[PET-OMAD-S (machine-learned potential)] ZrSiO4 (Cmmm): volume = 10.3 Å^3/atom; vs measured: ZrSiO4 (I41/amd): volume 10.88 Å³/atom (diffraction)
[DFT-HSE06] monoclinic SnSi2O6 (C2): calculated electronic band gap = 5.24 eV
[rSCAN] tetragonal NaLaIrO4 (I4mm): density of states N(E) averaged over approximately EF ± 0.2 eV = 0.517 states/eV per atom
[PBE+rVV10L+U] orthorhombic BaFeF4 (Cmc21), spins ferromagnetic: magnetic moment = 0.67 μB/atom
[DFT-PBEsol] D023 titanium trialuminide (I4/mmm): density of states N(E) averaged over approximately EF ± 0.2 eV = 0.346 states/eV per atom
[rev-vdW-DF2] hexagonal NbMoSe4 (P-6m2): volume = 21.2 Å^3/atom
[PBE+D3(BJ)] monoclinic ordered SnS0.75Se1.25 (Cm) (remark: doubtful): CBM effective mass = 0.29 m₀
[GFN1-xTB (tight binding)] InGaAlAs3 (Cm): lowest ω_opt(Γ) (< 0 if imaginary) = 20.22 cm⁻¹
[DFT-PBEsol] GdGa2AlO6 (R3), +0.75% uniaxial strain along [0001]: unit-cell edge length a = 5.134 angstrom, unit cell dimension c = 13.65 angstrom, volumetric mass density = 6.709 g/cc, average nearest-neighbour interatomic distance = 1.947 angstrom, minimum first-shell distance around Gd = 2.202 angstrom, distance from Gd to its farthest first-shell neighbor = 2.472 angstrom
[LDA (VWN)] tau-manganese aluminum: magnetic moment = 1.15 μB/atom
[rev-vdW-DF2] hexagonal NbSn3Se8 (P-6m2), -1.2% uniaxial strain along [11-20]: density of states N(E) averaged over approximately EF ± 0.4 eV = 0.505 states/eV per atom
[DFT-PBEsol] tetragonal InGa2N2Sb (I-4m2): formation energy per atom = 0.06 eV per atom
[SevenNet-0+D3(BJ) (machine-learned potential)] monoclinic ordered HfS1.2Se0.8 (Cm), -2% biaxial strain in the (001) plane: volume = 21.8 Å^3/atom
[PET-MAD-S 1.6 (machine-learned potential)] In4CN3 (Pm-3m), on the lattice of Zr4CN3: bulk modulus = 205 GPa
[DFT-PBEsol] CuCrO2 (R-3m) (remark: not the ground state): volumetric mass density = 5.692 g/cc, average nearest-neighbour interatomic distance = 1.870 angstrom, unit-cell edge length a = 2.965 angstrom, unit cell dimension c = 16.96 angstrom, Cr-site bond length averaged over the 4 nearest neighbours = 1.979 angstrom; vs measured: a = 2.973, c = 17.086 Å (delafossite 3R, ceramic, 300 K, hexagonal setting, powder XRD)
[DFT-PBE] tetragonal HfSnSi2O8 (I-4m2), -2.4% biaxial strain in the (001) plane: calculated electronic band gap = 2.91 eV